quadruple perovskite YCu3V4O12(111) slab by r²SCAN => surface energy 1.13 J/m²
BaCuN(101) slab (space group P4_2/mmc) by r²SCAN+rVV10 => surface energy 0.85 J/m²
Na2BiNbO6 (space group R3) by r²SCAN => formation energy -1.97 eV per atom
Li3Hf9N11 (space group P-3m1), (10-11) surface by RPBE => adsorption energy of CO by RPBE -2.88 eV
LaAgAlTaO6 (space group P4/nmm) by r²SCAN => volume 11.6 Å³ per atom
HgMo7Si14N28 (space group P-6m2) by r²SCAN => density 5.07 g/cm³, energy above competing phases 7 meV/atom, cohesive energy 5.85 eV/atom, states at Fermi level 0.02 per eV per atom
MgBe3Te4 (space group P-4m2) by r²SCAN+rVV10 => shear modulus 29 GPa, Young's modulus 75 GPa
GaAlSeS2(0001) slab (space group P-3m1) by band alignment in G0W0 (on r²SCAN's bands) (remark: about 2.2 eV less on a face of like energy) => ionisation energy by G0W0 at the most stable face 8.51 eV, electron affinity by G0W0 5.18 eV
Al3TaN4 (space group P63mc), (11-20) surface by r²SCAN => surface energy 2.05 J/m²
open-framework elemental silicon (Si24) by DD-RSH-CAM => calculated band gap 0.99 eV [experiment: band gap = 1.29 eV (powder, optical absorption edge)]
Ba2PdO3 (space group Immm) by HSE06 => calculated least direct gap 2.15 eV
HfTiO4 (hafnium titanate) (space group P-1), (001) face by RPBE (remark: relaxed again to a volume 10% larger than its try's) => adsorption energy of H by RPBE 0.99 eV
Sc2GeO5 (space group Pnnm) by HSE06 => formation energy -2.99 eV per atom
CsYSc4Zr2N8 (space group R-3m) by GGA-PBEsol => formation energy -1.74 eV per atom
CmSiO4 (space group I4_1/amd) by r²SCAN => shear modulus 60 GPa, Young's modulus 157 GPa
KCN (space group Pmmn) by r²SCAN => bulk modulus 18 GPa [experiment: KCN (NaCl type, Fm-3m): bulk modulus = 14.3 GPa]